CeThO4(01-14) (P-3m1, #164) / r²SCAN+rVV10 / surface energy σ: 1.31 J/m²
Al6AsP5 (Cm, #8) / r²SCAN+rVV10 / shear modulus G: 50 GPa / elastic modulus: 126 GPa
pyrochlore Y2Mn2O7 / r2SCAN meta-GGA / density ρ: 5.47 g/cm3 / signed distance to the hull of all other phases (positive above): -76 meV/atom / cohesive energy: 6.09 eV atom⁻¹
Ni5AlSi(1 1 2) (P4/mmm, #123), slab: large / RPBE / RPBE ΔE_ads(*C): 1.80 eV / RPBE ΔE_ads(*O): -0.18 eV / RPBE adsorption energy difference E_ads(C) − E_ads(O): 1.97 eV
LiNi8Ga3O16 (Pm, #6) / r2SCAN meta-GGA / V/N: 9.6 A^3/atom
Co3Ru (P6_3/mmc, #194) / r2SCAN meta-GGA / V/N: 11.6 A^3/atom
LaNbO3 (Pnma), (110) surface / r2SCAN meta-GGA / surface energy σ: 1.01 J/m²
ScTaO4 (P21/c) / r²SCAN+rVV10 / shear modulus G: 106 GPa / elastic modulus: 275 GPa
samarium borate (Pnma, #62), ion: Cu, by: interstitial, directions: 1 / a search for hops corrected in HSE06 (with a learned potential, which alone relaxed some or all structures) / HSE06-calculated migration energy E_m of Cu_i along the easiest route: 1.38 eV
AgGa15O16F16 (P2, #3) / HSE06 hybrid DFT / computed band gap: 2.32 eV
KAlSiO4 (I-4, #82) / r2SCAN meta-GGA / V/N: 15.3 A^3/atom; vs experimental value: KAlSiO4 (P63): volume 14.35 Å³/atom (diffraction)
Ca11PbO12 (P-3m1) / HSE06 hybrid DFT / net magnetic moment μ: 0.00 μ_B/atom
Na2Co5O10 (C2/m, #12) / r²SCAN+U+rVV10 / density ρ: 5.05 g/cm3 / signed distance to the hull of all other phases (positive above): 47 meV/atom
Ca4Ta2O9 (P-3c1) / r2SCAN meta-GGA / computed band gap: 5.08 eV
monoclinic gallium(III) sulfide (Cc, #9) / HSEsol / formation energy from the elements: -0.80 eV atom⁻¹; vs experimental value: formation enthalpy -516 kJ/mol (298 K, thermochemical tables)
ordered Sr0.25Ca0.75Se (R-3m, #166) / HSE06 hybrid DFT / computed E_g^dir: 3.86 eV / computed E_gap with SO coupling: 2.82 eV
K2Mg(O2)2 (I-42d, #122) / r2SCAN meta-GGA / V/N: 14.6 A^3/atom
LiAl2O2N (Cmc2_1, #36) / r²SCAN+rVV10 / bulk modulus: 133 GPa
LaBr2Cl(1 0 0) (P2_1/m, #11) / r²SCAN+rVV10 / ionization energy: 7.57 eV
Hf6OsSb2 (P-62m) / DFT (PBEsol) / density ρ: 13.46 g/cm3 / signed distance to the hull of all other phases (positive above): -10 meV/atom / Fermi-level density of states: 0.69 per eV per atom
Ti3O(11-22) (P-31c, #163) / r2SCAN meta-GGA / work function: 3.78 eV
Sr3SbBr3(1 0 0) (I4_132, #214) / r2SCAN meta-GGA / ionization energy: 3.83 eV
MgCdZn2Se4 (I-4, #82), start: r²SCAN / G0W0@r²SCAN / minimum over k of E_c(k) − E_v(k) in r2SCAN-based G0W0: 2.84 eV / minimum direct gap minus fundamental gap from G0W0 on top of r2SCAN: 0.00 eV
CdP2 (Pna21) / r2SCAN meta-GGA / net magnetic moment μ: 0.00 μ_B/atom
Zn2Mn3O8 (P4332), (110) surface / r²SCAN+U / ionization energy: 7.45 eV
Ba3Lu4O9 (R3, #146) / r2SCAN meta-GGA / V/N: 16.1 A^3/atom; vs experimental value: volume 16.24 Å³/atom (diffraction)
tetragonal silver iodide(0 0 1) (P4/nmm, #129) / r²SCAN+rVV10 / ionization energy: 5.85 eV
Sr3Sn2Se5 (C2/m, #12) / HSE06 hybrid DFT / computed E_g^dir: 2.14 eV / computed E_gap with SO coupling: 2.00 eV
SrAgTiTaO6(01-12) (R3, #146) / r2SCAN meta-GGA / surface energy σ: 1.07 J/m²
ZnBeSi2N4 (Pc, #7) / HSE06 hybrid DFT / computed E_g^dir: 6.15 eV / density ρ: 4.17 g/cm3 / signed distance to the hull of all other phases (positive above): 34 meV/atom
Zr3Al2Ge (Cmcm) / r2SCAN meta-GGA / bulk modulus: 119 GPa
NaAg3Bi3AuCr16O56 (I4, #79) / G0W0 with spin-orbit coupling / computed band gap: 2.44 eV